DFT results

DFT (r2SCAN) run on ZnTiO3 (P-1) finished: average volume per atom = 14.1 Å³ per atom
DFT (r2SCAN) run on Zr5Al (Cm) finished: average volume per atom = 22.1 Å³ per atom
r2SCAN+U run on La2CoF8 (C2/m) finished: average volume per atom = 15.3 Å³ per atom
DFT (r2SCAN) run on SrPdSbO6 (P312) finished: average volume per atom = 14.2 Å³ per atom
DFT (r2SCAN) run on AgAl5Se8 (C2) finished: average volume per atom = 24.9 Å³ per atom
r2SCAN+U+rVV10 run on TlMnSnCl5 (C2/c) finished: average volume per atom = 30.2 Å³ per atom
r2SCAN+U run on FeAlO3 (Pnma) finished: average volume per atom = 8.9 Å³ per atom [measured: FeAlO3 (Pna21): volume 9.85 Å³/atom (298 K, diffraction)]
r2SCAN+rVV10 run on Cs3Rb2KH6 (C2/m) finished: average volume per atom = 27.8 Å³ per atom
DFT (r2SCAN) run on MnAl10 (Fd-3m) finished: average volume per atom = 16.5 Å³ per atom
DFT (r2SCAN) run on TiNbAuAl (Pmmm) finished: average volume per atom = 16.6 Å³ per atom
DFT (r2SCAN) run on Tl4Mg3SnF12 (Im-3m) finished: average volume per atom = 15.1 Å³ per atom
DFT (r2SCAN) run on La3SbN2 (Pmmn) finished: average volume per atom = 24.6 Å³ per atom